{"formula": "rhombohedral CS14", "sg": "R-3m, no. 166", "lab value": "volume = 25.30 Å³/atom (diffraction)", "xc": "HSE06+D3", "mean atomic volume [Å³/atom]": 28}
{"formula": "NbZrSTe3", "sg": "P3m1", "xc": "optPBE-vdW", "E_f [eV per atom]": -0.8}
{"formula": "Cu4Ag3Sn3", "sg": "P3m1", "xc": "MACE-MPA-0 (machine-learned potential)", "E_f [eV per atom]": 0.1}
{"formula": "monoclinic CrCu5", "sg": "Cm, no. 8", "xc": "HSEsol", "calculated VBM–CBM gap [eV]": 0.0}
{"formula": "InAlS2", "sg": "Cm", "xc": "DFT (r2SCAN)", "m_h* (harmonic average over directions) [m_e]": 0.363}
{"formula": "hexagonal AlC2Cr2Ti", "sg": "P6_3/mmc, no. 194", "case": "[0001] axis strained uniaxially by +1%", "xc": "HISS", "calculated VBM–CBM gap [eV]": 0.0}
{"formula": "1T-Se2W", "sg": "P-3m1, no. 164", "xc": "r²SCAN+D3(BJ)", "N(E) within ~0.2 eV of E_F [states/eV per atom]": 0.405, "average v_F [10⁵ m/s]": 4.139}
{"formula": "L10 IrV", "sg": "P4/mmm, no. 123", "xc": "MACE-MPA-0 (machine-learned potential)", "K_0 [GPa]": 262}
{"formula": "chalcopyrite MgN2Si", "sg": "I-42d, no. 122", "case": "-1.2% biaxial strain parallel to (001)", "xc": "DFT-PBEsol", "m_h* (harmonic average over directions) [m_e]": 1.475, "total energy per atom referenced to zero strain [meV per atom]": 1.607, "average in-plane stress (tensile positive) [GPa]": -2.002}
{"formula": "orthorhombic Au2BiCu2Sn", "sg": "Cmcm, no. 63", "xc": "DFT (r2SCAN)", "mean atomic volume [Å³/atom]": 19}
{"formula": "trigonal CoInO6Sr", "sg": "P-31c, no. 163", "xc": "PBEsol+DMFT", "calculated VBM–CBM gap [eV]": 0.0}
{"formula": "rhombohedral Cr3Mo3Si2", "sg": "R-3, no. 148", "case": "[1-100] axis strained uniaxially by -1%", "xc": "CHGNet 0.3.0 (machine-learned potential)", "total energy per atom referenced to zero strain [meV per atom]": 0.656, "applied uniaxial stress (σ > 0 for tension) [GPa]": -1.599}
{"formula": "tetragonal Fe2MnTa3", "sg": "P4/mmm, no. 123", "xc": "optB88-vdW", "remark": "doubtful", "total magnetic moment per atom [μ_B/atom]": 0.3}
{"formula": "rock-salt NY", "case": "-0.5% biaxial strain parallel to (111)", "lab value": "unstrained NY (Fm-3m): a = 4.894 Å (powder); unstrained NY (cubic, Fm-3m): density = 5.9 g/cm³ (theoretical (fully dense) density)", "xc": "hybrid DFT (HSE06)", "cell parameter a [Å]": 4.869, "D_calc [g/cm3]": 5.922, "average nearest-neighbor distance ⟨d_NN⟩ [Å]": 2.435, "shortest center-to-vertex distance in the Y coordination polyhedron [Å]": 2.435, "distance from Y to its farthest first-shell neighbor [Å]": 2.435, "perpendicular strain ε_⊥ along the (111) normal [%]": 0.230}
{"formula": "tetragonal Co2CuPt", "sg": "P4mm, no. 99", "xc": "PET-OMat-S (machine-learned potential)", "mean atomic volume [Å³/atom]": 12}
{"formula": "hexagonal Ni7Ti", "sg": "P-6m2, no. 187", "xc": "r²SCAN+rVV10", "total magnetic moment per atom [μ_B/atom]": 0.3}
{"formula": "cubic AuPd", "sg": "Fd-3m, no. 227", "xc": "EAM (force field)", "mean atomic volume [Å³/atom]": 16}
{"formula": "orthorhombic IrMnNiTa", "sg": "Pmmm, no. 47", "xc": "DFT (r2SCAN)", "remark": "doubtful", "E_f [eV per atom]": -0.4}
{"formula": "PtNiCu3Al5", "sg": "P4mm", "xc": "MACE-MPA-0 (machine-learned potential)", "mean atomic volume [Å³/atom]": 13}
{"formula": "tetragonal As4Ga3In2Sb", "sg": "I-4m2, no. 119", "case": "[100] axis strained uniaxially by +2%", "xc": "DFT-PBEsol", "total energy per atom referenced to zero strain [meV per atom]": 2.508, "applied uniaxial stress (σ > 0 for tension) [GPa]": 1.602}
{"formula": "triclinic SSb4Se3Te4", "sg": "P1, no. 1", "case": "[010] axis strained uniaxially by -2%", "xc": "DFT-PBEsol", "cell parameter a [Å]": 7.258, "b lattice parameter [Å]": 7.437, "lattice parameter c [Å]": 7.786, "D_calc [g/cm3]": 6.159, "average nearest-neighbor distance ⟨d_NN⟩ [Å]": 2.655, "shortest center-to-vertex distance in the Se coordination polyhedron [Å]": 2.595}
{"formula": "chalcopyrite CdP2Sn", "sg": "I-42d, no. 122", "lab value": "band gap = 1.14 eV", "xc": "DFT (r2SCAN)", "calculated minimum direct energy gap [eV]": 0.787}
{"formula": "Ba2ZrHfO6", "sg": "P4/mmm", "xc": "SCAN", "remark": "doubtful", "m_h* (harmonic average over directions) [m_e]": 1.266}
{"formula": "Ge3Sc2Se3Te3", "sg": "R3m", "case": "+1.2% biaxial strain in the (0001) plane", "xc": "rev-vdW-DF2", "N(E) within ~0.4 eV of E_F [states/eV per atom]": 0.262, "total energy per atom referenced to zero strain [meV per atom]": 2.069, "average in-plane stress (tensile positive) [GPa]": 1.036}
{"formula": "tetragonal HfV3", "sg": "P4/nmm, no. 129", "xc": "DFT-PBEsol", "K_0 [GPa]": 158}
{"formula": "orthorhombic Li3NbS2Se2", "sg": "Cmm2, no. 35", "case": "+1.6% biaxial strain parallel to (100)", "xc": "hybrid DFT (HSE06)", "calculated VBM–CBM gap [eV]": 3.4}
{"formula": "monoclinic Al4As2CdP2S", "sg": "Pm, no. 6", "case": "+0.75% biaxial strain parallel to (001)", "xc": "MACE-MPA-0 (machine-learned potential)", "total energy per atom referenced to zero strain [meV per atom]": 1.220, "average in-plane stress (tensile positive) [GPa]": 1.141}
{"formula": "rhombohedral PbS4Te2Zn5", "sg": "R3, no. 146", "xc": "PBEsol+D3(BJ)", "calculated minimum direct energy gap [eV]": 2.065}
{"formula": "trigonal P5SbSr6", "sg": "P31m, no. 157", "xc": "DFT-PBEsol", "calculated VBM–CBM gap [eV]": 0.2}
{"formula": "trigonal Cu2IrTe6", "sg": "P-31m, no. 162", "xc": "r²SCAN-L", "N(E) within ~0.2 eV of E_F [states/eV per atom]": 0.607}
{"formula": "antifluorite Cl6K2Re", "sg": "Fm-3m, no. 225", "case": "[001] axis strained uniaxially by +1.5%", "lab value": "unstrained Cl6K2Re (Fm-3m): volume = 26.64 Å³/atom (diffraction)", "xc": "DFT-PBEsol", "remark": "not the ground state", "mean atomic volume [Å³/atom]": 26}
{"formula": "RuNi4Si5", "sg": "Cmmm", "xc": "PET-OMat-S (machine-learned potential)", "softest optical mode frequency at q = 0 (negative if unstable) [cm-1]": -69.47}